Computed values

Q: What does WC give for Rh2NiIn3 (P-3m1) (remark: doubtful: it includes the strain energy of another functional's geometry)?
A: The enthalpy of formation is -0.25 eV per atom.

Q: What does PBEsol+D3(BJ) give for AsO2 (arsenic dioxide) (Pnma) (remark: doubtful: it includes the strain energy of another functional's geometry)?
A: The enthalpy of formation is -1.12 eV per atom.
Measurements on AsO2 (phase not stated) find a formation enthalpy of -1.269 eV/atom (298 K).

Task: estimate the r²SCAN+SOC result for ZrTe2 (zirconium ditelluride) (C2/m) (remark: doubtful: it includes the strain energy of another functional's geometry).
Answer: enthalpy of formation -0.96 eV per atom
When ZrTe2 (P-3m1) is measured, the formation enthalpy is -294.1 kJ/mol (powder, 298.15 K, fluorine combustion calorimetry).

Task: estimate the r²SCAN result for La4Zn4Al3In (Pm).
Answer: enthalpy of formation -0.50 eV per atom

Q: What does DFT-LDA give for Y2Ir6AlB3 (P-6m2) (remark: doubtful: it includes the strain energy of another functional's geometry)?
A: The enthalpy of formation is -0.65 eV per atom.

Q: What does GGA-PBEsol give for Ag2HgSiSeTe3 (Cm)?
A: The enthalpy of formation is -0.10 eV per atom.

Task: estimate the r²SCAN result for Fe4PtPd2Ni3 (P4mm).
Answer: enthalpy of formation -0.09 eV per atom

Q: What does PET-OMAD-S (machine-learned potential) give for VMoNbS6 (Cm) (remark: doubtful: it includes the strain energy of another functional's geometry)?
A: The enthalpy of formation is -1.03 eV per atom.